Compound & Symmetry & expt. & Method & Volume [Å^3/atom] \\
\hline
PdCs2I2Br4 & I4/mmm, #139 & volume = 36.38 Å³/atom (diffraction) & r²SCAN+rVV10 & 35 \\
CdNaBr3 & R-3, #148 & - & r²SCAN+rVV10 & 28 \\